Formula	Symmetry	System	Method	Remark	Result	experiment
hexagonal tungsten carbide	P-6m2, no. 187	at 8 GPa	PBEsol	-	cell volume per atom 10.1 A^3/atom	WC (P-6m2) at ambient pressure: volume 10.38 Å³/atom (diffraction)
rhombohedral ordered In<sub>0.5</sub>Ga<sub>0.5</sub>P<sub>0.5</sub>As<sub>0.5</sub>	R3m, no. 160	-	PW91	-	formation energy -0.26 eV atom⁻¹	-
K5AgSe3	P-62m	-	PBE	-	calculated E<sub>g</sub> 1.08 eV	-
tetragonal La<sub>3</sub>Si<sub>2</sub>	P4/mbm, no. 127	-2.4% biaxial strain in the (001) plane	SevenNet-l3i5 (machine-learned potential)	-	strain energy 9.585 meV/atom; average of the two in-plane principal stresses (tension taken as positive) -2.320 GPa	-
L10 AuCu	P4/mmm	-0.5% biaxial strain in the (001) plane	PET-OMat-S (machine-learned potential)	-	cell volume per atom 14.9 A^3/atom	unstrained AuCu (P4/mmm): volume 14.39 Å³/atom (diffraction)
rhombohedral TiAl<sub>2</sub>BaO<sub>6</sub>	R32, no. 155	-	PBEsol	-	electron effective mass m* 1.02 m0	-
tetragonal VTa<sub>3</sub>O<sub>10</sub>	P-4, no. 81	-	PBEsol	-	electron effective mass m* 0.64 m0	-
rock-salt silver(I) chloride	-	-	PBE	-	ρ 5.403 g/cm3; average distance from each atom to its closest neighbor 2.803 Å; unit cell dimension a 5.606 Å; average Ag-site bond length (6 nearest neighbors) 2.803 Å	density 5.56 g/cm³ (face centered cubic), a = 5.549 Å (chlorargyrite)
hexagonal ordered NaMg<sub>0.5</sub>Cd<sub>0.5</sub>	P6<sub>3</sub>/mmc, no. 194	-	LDA	doubtful	frequency of the lowest Γ-point optical mode (negative values denote imaginary frequencies) 39.80 cm^-1	-
rhombohedral Sn<sub>2</sub>NiCu<sub>4</sub>Ag	R3m, no. 160	at 4 GPa	PBEsol	-	unit cell dimension a 4.286 Å; cell length c 21.09 Å; ρ 9.771 g/cm3; average distance from each atom to its closest neighbor 2.550 Å; min. Ni–1NN distance 2.467 Å; d<sub>max</sub> from Ni to its first coordination shell 2.619 Å	-
alpha-Ti	P63/mmc	-	EAM (force field)	-	cell volume per atom 17.7 A^3/atom	volume 17.64 Å³/atom (diffraction)
rhombohedral aluminum orthoborate (AlBO<sub>3</sub>)	R-3c, no. 167	on the lattice of ScBO3	PBEsol	without LO-TO splitting	maximum zone-center phonon frequency (no LO-TO splitting) 1089 cm^-1	-
tetragonal ordered PbMo<sub>0.5</sub>W<sub>0.5</sub>O<sub>4</sub>	I-4, no. 82	-	PBEsol	-	orientationally averaged effective hole mass (harmonic average) 1.356 m0	-
KCoO2	I-4	-	PBE	-	calculated E<sub>g</sub> 0.00 eV	-
CeAuSn	P63mc	-1% uniaxial strain along [0001]	PBEsol	doubtful	N(E) within ~0.2 eV of E<sub>F</sub> 2.020 states/eV per atom	-
rhombohedral V<sub>2</sub>RuBiO<sub>6</sub>	R3, no. 146	-	WC	not the ground state; doubtful: it includes the strain energy of another functional's geometry	formation energy -1.58 eV atom⁻¹	-
rhombohedral InSb<sub>3</sub>Se<sub>3</sub>Te<sub>3</sub>	R3m, no. 160	-	PBE+D3(BJ)	doubtful: the gap is so narrow that the bands may be crossed or inverted	calculated lowest direct bandgap 0.479 eV	-
rhombohedral WK<sub>2</sub>Br<sub>3</sub>I<sub>3</sub>	R3m, no. 160	-	PBEsol	-	ρ 4.750 g/cm3; average distance from each atom to its closest neighbor 2.839 Å; unit cell dimension a 7.645 Å; cell length c 18.29 Å; average W-site bond length (6 nearest neighbors) 2.615 Å	-
monoclinic In<sub>2</sub>NSb	Cm, no. 8	-	PBE	-	calculated E<sub>g</sub> 0.00 eV	-
hexagonal cobalt aluminide (CoAl)	P6<sub>3</sub>/mmc, no. 194	-	PBEsol	doubtful	mean Fermi speed 3.067 10⁵ m/s	-
monoclinic ordered CuAlSe<sub>1.5</sub>Te<sub>0.5</sub>	C2, no. 5	+1.6% uniaxial strain along [100], other dimensions held	PBE	-	orientationally averaged effective hole mass (harmonic average) 0.291 m0; strain energy 1.722 meV/atom; longitudinal stress in uniaxial tension (+) or compression (−) 1.509 GPa	-
monoclinic ordered TaAs<sub>1.5</sub>P<sub>0.5</sub>	Cm, no. 8	-2% uniaxial strain along [001]	PET-OMat-S (machine-learned potential)	without LO-TO splitting	maximum zone-center phonon frequency (no LO-TO splitting) 322 cm^-1	-
hexagonal Mo<sub>2</sub>NbC<sub>3</sub>	P-62m, no. 189	at 10 GPa	PBEsol	-	cell volume per atom 10.2 A^3/atom	-
tetragonal PdCo<sub>4</sub>Mn<sub>5</sub>	P4/mmm, no. 123	-	PET-OMat-S (machine-learned potential)	-	arithmetic mean of the Voigt and Reuss shear moduli 78.76 GPa; E<sub>Hill</sub> 207.4 GPa; C<sub>11</sub> 249.5 GPa; C<sub>12</sub> 126.2 GPa; C<sub>13</sub> 169.8 GPa; C<sub>33</sub> 295.0 GPa	-